{"compound": "cubic Al", "space_group": "Fm-3m", "system": "ε_biax = -1% in the (001) plane", "method": "PBEsol+D3(BJ)", "density of states N(E) averaged over approximately EF ± 0.2 eV [states/eV per atom]": 0.367, "average electron speed at the Fermi level [10⁵ m/s]": 14.83, "mean in-plane stress σ∥ (positive = tensile) [GPa]": -2.137}
{"compound": "cubic PbSrHf2O6", "space_group": "Fm-3m", "method": "LDA", "me* [mₑ]": 0.36}
{"compound": "tetragonal In2SbAs", "space_group": "P-4m2", "system": "at 4 GPa", "method": "PBEsol", "average volume per atom [Å^3/atom]": 29.1}
{"compound": "monoclinic Sc3InN4", "space_group": "P21/m", "system": "+0.75% [100] uniaxial strain", "method": "r2SCAN", "average volume per atom [Å^3/atom]": 11.8}
{"compound": "hexagonal HfZrN2", "space_group": "P-6m2", "method": "PBEsol", "remark": "doubtful", "DOS at EF [states/eV per atom]": 0.286, "average electron speed at the Fermi level [10⁵ m/s]": 4.664}
{"compound": "rhombohedral GeTiO3", "space_group": "R-3", "method": "MACE-MPA-0 (machine-learned potential)", "average volume per atom [Å^3/atom]": 14.7}
{"compound": "hexagonal WMo3S8", "space_group": "P-6m2", "method": "LDA", "me* [mₑ]": 0.56}
{"compound": "cubic CsPbBr3", "space_group": "Pm-3m", "method": "PBEsol", "hole effective mass mh* harmonically averaged over directions [mₑ]": 0.134, "modulus of rigidity (Hill average) [GPa]": 8.71, "aggregate Young's modulus Y (VRH) [GPa]": 23.02, "stiffness matrix element C11 [GPa]": 51.41, "stiffness matrix element C12 [GPa]": 6.39, "expt.": "CsPbBr3 (Pnma): hole mass = 0.24 m_e (single crystal, angle-resolved photoelectron spectroscopy), Young's modulus = 15.8 GPa"}
{"compound": "TaNbN2", "space_group": "P-6m2", "system": "-1% biaxial strain in the (0001) plane", "method": "PET-OMAD-S (machine-learned potential)", "elastic strain energy [meV atom⁻¹]": 4.044, "mean in-plane stress σ∥ (positive = tensile) [GPa]": -6.352}
{"compound": "trigonal SnSi4C5", "space_group": "P3m1", "system": "ε_biax = -2.4% in the (0001) plane", "method": "PBEsol", "average volume per atom [Å^3/atom]": 11.1}
{"compound": "orthorhombic LuPdGa2", "space_group": "Cmmm", "method": "WC", "density of states N(E) averaged over approximately EF ± 0.2 eV [states/eV per atom]": 0.511}
{"compound": "orthorhombic CuCoPtNi", "space_group": "Pmmm", "system": "ε_biax = +1.5% in the (100) plane", "method": "r2SCAN", "remark": "doubtful: it includes the strain energy of another functional's geometry", "elastic strain energy [meV atom⁻¹]": -16.43}